DFT results

Co1 Ge2 Mn2 Pd1 (space group No. 187) by MACE-MPA-0 (machine-learned potential) -> polycrystalline shear modulus in the Voigt-Reuss-Hill approximation 44.02 GPa, isotropic Young's modulus in the Voigt–Reuss–Hill (VRH) scheme 118.8 GPa, c11 243.3 GPa, c12 148.5 GPa, c13 66.31 GPa, c33 176.7 GPa
ZnAl2O4 spinel, under biaxial strain of +3% in the (001) plane, other dimensions fixed by revPBE (remark: doubtful) -> directional harmonic mean hole mass ⟨1/m_h*⟩⁻¹ 0.869 m_e
Pt1 Se4 V1 (space group No. 10) by DFT (LDA) (remark: doubtful: it includes the strain energy of another functional's geometry) -> formation energy per atom -0.44 eV atom⁻¹
Ta4GeC3 (space group P-43m) by vdW-DF-cx -> mean density of states in a window of roughly ±0.2 eV centred on E_F 0.372 states/eV per atom
Se4 V1 W1, freestanding sheet by DFT-r2SCAN -> mean nearest-neighbour distance 2.508 Å, vertical distance between the top and bottom atoms 3.254 Å, lattice constant a 3.316 Å, lattice parameter b 5.807 Å, average V-site bond length (6 nearest neighbors) 2.506 Å
O2 Si1 (space group No. 181), [11-20] axis strained uniaxially by -0.5% by DFT-PBEsol -> mean atomic volume 13.8 Å3/atom; vs measured: unstrained O2 Si1 (P6222): volume 13.23 Å³/atom (diffraction)
Al3P2As (space group P3m1) by DFT-r2SCAN -> compression modulus 85 GPa
Y2 Zn17 (space group No. 166), [0001] axis strained uniaxially by +2.4% by DFT-PBEsol -> mean atomic volume 15.4 Å3/atom; vs measured: unstrained Y2 Zn17 (R-3m): volume 16.07 Å³/atom (diffraction)
Ag1 K5 S3 (space group No. 189) by DFT (LDA) (remark: doubtful: it includes the strain energy of another functional's geometry) -> formation energy per atom -0.98 eV atom⁻¹
Ba1 Bi1 Cd1 F1 (space group No. 129), [001] axis strained uniaxially by +1% by DFT-PBE -> lattice constant a 4.697 Å, lattice parameter c 10.07 Å, ρ 7.138 g/cm³, mean nearest-neighbour distance 2.880 Å, shortest Cd–neighbor distance in the first coordination shell 3.036 Å, maximum first-shell bond length around cadmium 3.321 Å
Fe1 O2 Sr1 (space group No. 123), ↑↓↑↓ spin stacking of (100) planes by DFT (LDA) -> net spin moment 0.00 μB per atom
ordered W0.5Mo0.5O2 (space group No. 164) by LDA (VWN) -> CBM effective mass 0.64 m_e